Computed values

| Formula | Symmetry | System | Theory | Remark | Calculated direct band gap [eV] | experimental value |
|---|---|---|---|---|---|---|
| HZO | No. 115 | at a pressure of 8 GPa | HSE06@PBE | - | 6.449 | - |
| GeBrI | - | two-dimensional structure, +1% in-plane biaxial strain | PBEsol | - | 2.697 | - |
| zinc-blende ZnS | - | at a pressure of 1.5 GPa | GW (G0W0@PBEsol) | - | 3.171 | ZnS (cubic, F-43m) at ambient pressure: band gap 3.68 eV (298 K) |
| Ga2AlN3 | P3m1 | - | HSE06 | - | 3.655 | Ga2AlN3 (alloy, P63mc): band gap 4.09 eV (film, photoluminescence peak) |
| cesium copper bromide CsCu2Br3 | No. 63 | -3.6% equibiaxial strain in (001) | revPBE | - | 1.720 | unstrained CsCu2Br3 (Cmcm): optical gap 3.89 eV (powder, photoluminescence excitation peak at room temperature) |
| zinc-blende ZnSe | F-43m | - | r²SCAN | - | 1.866 | band gap 2.7 eV (zincblende, 298 K) |
| indium gallium nitride In3GaN4 | No. 160 | - | r²SCAN | doubtful: the gap is so narrow that the bands may be crossed or inverted | 0.136 | - |
| magnesium germanium arsenide | No. 122 | - | HSE06@PBE | - | 1.420 | - |
| hexagonal InGaO3 | - | - | HSEsol | - | 3.386 | InGaO3 (β-Ga2O3 type, C2/m): band gap 3.3 eV (approximate) |
| scandium gallium oxide ScGaO3 | No. 194 | - | optB88-vdW | - | 3.041 | - |
| scandium aluminum nitride ScAlN2 | No. 156 | - | PBE | - | 2.961 | - |
| zirconium tin oxide ZrSnO4 | No. 164 | - | HSE06@PBE | - | 3.726 | - |
| lead magnesium sulfide PbMgS2 | No. 166 | - | PBEsol+D3(BJ) | - | 1.277 | - |
| Mo2SSe3 | No. 156 | - | PBEsol | - | 1.123 | - |
| stannite silver zinc tin sulfide | - | - | HSE06@PBE | - | 1.223 | - |
| magnesium zinc fluoride MgZnF4 | No. 141 | - | HSE06@PBE | - | 6.621 | - |